Crystal, Space group, System, Method, Remark, Result, lab value
Rb2CaCl2I2, I4/mmm, +2% biaxial strain in the (001) plane, HSE06, -, calculated smallest direct gap 5.092 eV, -
Cd5HgS4Se2, C2, -, HSE06+D3(BJ), -, hole mass (harmonic mean over directions) 0.592 m_e, -
CaYIr2Ga, "Imm2, No. 44", "[001], [100] shear strain component = +3%", OFR2, -, calculated band gap 0.00 eV, -
CdHgZn2Se4, "Cm, No. 8", +2% [100] uniaxial strain, PET-MAD-S 1.6+D3(BJ) (machine-learned potential), without LO-TO splitting, highest zone-center phonon frequency 212 cm⁻¹, -
delafossite AgInO2, R-3m, -2% uniaxial strain along [11-20], rSCAN, -, volume 14.6 Å³ per atom, unstrained AgInO2 (R-3m): volume 14.63 Å³/atom (diffraction)
cubic ReO3, -, -, r²SCAN, without LO-TO splitting, highest zone-center phonon frequency 708 cm⁻¹, -
LiSc2NbO6, "R3, No. 146", +1.5% biaxial strain parallel to (0001), MACE-MPA-0 (machine-learned potential), -, lowest optical phonon at the zone centre (negative if imaginary) 133.8 cm⁻¹, -
HgSiF6, "R-3, No. 148", -, HSE06, -, bulk modulus 20 GPa, -
ZrNiCuAl, "P6_3mc, No. 186", -, r²SCAN+rVV10, -, volume 14.7 Å³ per atom, -
ZnGa2Te4, P-42m, -, HSE06, -, calculated band gap 1.39 eV, ZnGa2Te4 (defect chalcopyrite (uncertain)): band gap 1.35 eV (298 K)
Ba2Al3GaO8, "P1, No. 1", -, r²SCAN, -, density 4.354 g/cm³; mean distance to the nearest neighbour 1.896 Å; lattice constant a 5.208 Å; lattice constant b 5.262 Å; lattice constant c 8.832 Å; mean distance from Al to its 4 nearest neighbours 1.754 Å, -
Fe2CoPt6Ni3, "C2/m, No. 12", -, rev-vdW-DF2, -, density of states within about 0.4 eV of the Fermi level 1.133 states/eV per atom; spin polarisation near the Fermi level -49.87 %; largest spin moment on one atom 3.069 μB, -
CuNCO, P21/m, -, HSE06+D3, -, calculated band gap 4.53 eV, -
Nb3Pt4, "I4/mmm, No. 139", -, HSE06, -, formation energy -0.75 eV per atom, -
Cs2K2ZnP2, "R-3m, No. 166", -0.75% biaxial strain parallel to (11-20), PBEsol, without LO-TO splitting, highest zone-center phonon frequency 414 cm⁻¹, -
Sr2CaB2O6, "C2/m, No. 12", -, PBEsol, -, calculated band gap 3.94 eV, -
CdZnSi2Sb3P, "P1, No. 1", -, LDA, -, hole mass (harmonic mean over directions) 0.145 m_e; energy of mixing from CdZnSi2P4 and CdZnSi2Sb4 in the I-4 structure 24.18 meV/atom, -
FrLaS2, P63/mmc, -, r²SCAN, -, static dielectric constant 12.5, -
GaAlPSb, "Pmc2_1, No. 26", -, LDA, without LO-TO splitting, highest zone-center phonon frequency 436 cm⁻¹, -
SrOs2O6, "P-31m, No. 162", -, SevenNet-l3i5 (machine-learned potential), without LO-TO splitting, highest zone-center phonon frequency 631 cm⁻¹, -
tetragonal LaVO4, I41/amd, -, PBEsol, -, mean electronic relative permittivity 4.250; long-wavelength refractive index (mean over directions) 2.062; birefringence (extraordinary less ordinary index) 0.231, -
ordered Zr0.75Ti0.25S2, "R-3m, No. 166", -, r²SCAN, doubtful: the cell and its end members may not have kept one structure, energy of mixing from TiS2 and ZrS2 in the Fd-3m structure 10.59 meV/atom, -
Co3Al2Ge2, "Immm, No. 71", -, PBEsol, -, density of states within about 0.2 eV of the Fermi level 0.472 states/eV per atom, -
Pt4Au, I4/m, -, r²SCAN, -, density of states within about 0.4 eV of the Fermi level 1.175 states/eV per atom, -